Computed values

Crystal, Space group, System, Method, Remark, Result, measured
Ca3SeC3, Cmmm, +1% uniaxial deformation along [010], DSH, -, computed bandgap 1.50 eV, -
TaHf2W3, P4/mmm, -, r2SCAN, -, wavenumber of the lowest-lying optical phonon at the Brillouin zone centre (negative if imaginary) 56.03 1/cm, -
Ti2IrB2, P4/mbm, -, PBEsol, -, single-crystal elastic constant C33 402.2 GPa; single-crystal elastic constant C44 199.3 GPa; Poisson's ratio (Hill) 0.204; polycrystalline longitudinal elastic wave velocity vl 7.442 km/s; polycrystalline transverse sound velocity 4.536 km/s; Debye temperature from elastic constants 673.0 K, -
Pb5C4Ge, I-4m2, -0.5% biaxial strain parallel to (001), r2SCAN, -, a 3.825 angstrom; unit-cell parameter c 28.79 angstrom; ρ 9.121 g cm⁻³; mean nearest-neighbour distance 2.356 angstrom; shortest center-to-vertex distance in the C coordination polyhedron 2.312 angstrom; distance from carbon to the furthest atom in its first coordination sphere 2.336 angstrom, -
Au2GeSSe2, Imm2, -, HSE06, -, density of states N(E) averaged over approximately EF ± 0.2 eV 0.125 states/eV per atom, -
VSnS3Se, P3m1, -, r2SCAN+D3(BJ), -, volume 21.2 A^3/atom, -
CaZnO2, R-3m, -, SevenNet-l3i5 (machine-learned potential), -, volume 16.6 A^3/atom, -
HfTiGe2O8, Cmm2, -, LDA, doubtful: it includes the strain energy of another functional's geometry, E_form -2.80 eV atom⁻¹, -
barium disilicide, P6/mmm, -, MACE-MPA-0 (machine-learned potential), -, volume 25.7 A^3/atom, volume 26.87 Å³/atom (diffraction)
TlBi, P4/mmm, -, r2SCAN-L, -, density of states N(E) averaged over approximately EF ± 0.4 eV 0.524 states/eV per atom, -
SrCoF6, R-3m, +0.75% uniaxial deformation along [1-100], r2SCAN, -, volume 12.6 A^3/atom, -
Sr2SBr2, R-3m, -, rVV10, without LO-TO splitting, ω_max(Γ) 225 1/cm, -
InB3P2Sb2, P3m1, -, PET-OMat-S (machine-learned potential), -, volume 18.4 A^3/atom, -
Pt4S2Se5Te, P3m1, -, r2SCAN+D3(BJ), -, a 3.723 angstrom; unit-cell parameter c 20.78 angstrom; ρ 9.099 g cm⁻³; mean nearest-neighbour distance 2.499 angstrom; shortest center-to-vertex distance in the S coordination polyhedron 2.442 angstrom; distance from sulfur to the furthest atom in its first coordination sphere 2.443 angstrom, -
B4AsP3, Cm, -, HSE06, -, computed bandgap 1.71 eV, -
CaInAsO, P63mc, -, MS-PBEl, -, CBM effective mass 0.13 m_e, -